First-principles data

Q: What does Boltzmann equation in PET-MAD, on a structure that the potential relaxed and DFT didn't give for Sc2Si2O7 (C2/m) (temperature: 300)?
A: The orientationally averaged κph at room temperature from the BTE with MLIP force constants is 10.41 W/(m·K), the lattice thermal conductivity along the most conductive direction at room temperature from the Boltzmann transport equation with a machine-learned potential is 11.23 W/(m·K), the lattice thermal conductivity along the least conductive direction at room temperature (BTE, machine-learned potential) is 9.38 W/(m·K), the κL anisotropy (max/min) at room temperature from the phonon BTE with an ML potential is 1.20, the average isotopically pure lattice thermal conductivity at room temperature (BTE, machine-learning potential) is 10.43 W/(m·K) and the mean ratio of phonon linewidth to phonon frequency at room temperature from the Boltzmann equation with MLIP force constants is 1.80 %.
In experiments on it, the thermal conductivity is 9.3 W/(m K) (polycrystal, 295 K, steady-state thermoreflectance).

Q: What does Boltzmann equation in PET-MAD, on a structure that the potential relaxed and DFT didn't give for HgIn2Te4 (mercury indium telluride) (Pmn21) (temperature: 300)?
A: The orientationally averaged κph at room temperature from the BTE with MLIP force constants is 1.60 W/(m·K), the lattice thermal conductivity along the most conductive direction at room temperature from the Boltzmann transport equation with a machine-learned potential is 1.89 W/(m·K), the lattice thermal conductivity along the least conductive direction at room temperature (BTE, machine-learned potential) is 1.17 W/(m·K), the κL anisotropy (max/min) at room temperature from the phonon BTE with an ML potential is 1.62, the average isotopically pure lattice thermal conductivity at room temperature (BTE, machine-learning potential) is 1.61 W/(m·K) and the mean ratio of phonon linewidth to phonon frequency at room temperature from the Boltzmann equation with MLIP force constants is 1.46 %.

Q: What does Boltzmann equation in PET-MAD, on a structure that the potential relaxed and DFT didn't give for Ac2O3 (P-3m1) (temperature: 300)?
A: The orientationally averaged κph at room temperature from the BTE with MLIP force constants is 6.00 W/(m·K), the lattice thermal conductivity along the most conductive direction at room temperature from the Boltzmann transport equation with a machine-learned potential is 6.62 W/(m·K), the lattice thermal conductivity along the least conductive direction at room temperature (BTE, machine-learned potential) is 4.75 W/(m·K), the κL anisotropy (max/min) at room temperature from the phonon BTE with an ML potential is 1.39, the average isotopically pure lattice thermal conductivity at room temperature (BTE, machine-learning potential) is 6.00 W/(m·K) and the mean ratio of phonon linewidth to phonon frequency at room temperature from the Boltzmann equation with MLIP force constants is 2.20 %.

Q: What does Boltzmann equation in PET-OMat, on a structure that the potential relaxed and DFT didn't give for Ag2Co2In(PO4)3 (C2/c) (temperature: 300) (remark: without scattering by spins)?
A: The orientationally averaged κph at room temperature from the BTE with MLIP force constants is 1.12 W/(m·K), the lattice thermal conductivity along the most conductive direction at room temperature from the Boltzmann transport equation with a machine-learned potential is 1.35 W/(m·K), the lattice thermal conductivity along the least conductive direction at room temperature (BTE, machine-learned potential) is 0.78 W/(m·K), the κL anisotropy (max/min) at room temperature from the phonon BTE with an ML potential is 1.73, the average isotopically pure lattice thermal conductivity at room temperature (BTE, machine-learning potential) is 1.12 W/(m·K) and the κL along a at room temperature (MLIP, BTE) is 1.30 W/(m·K).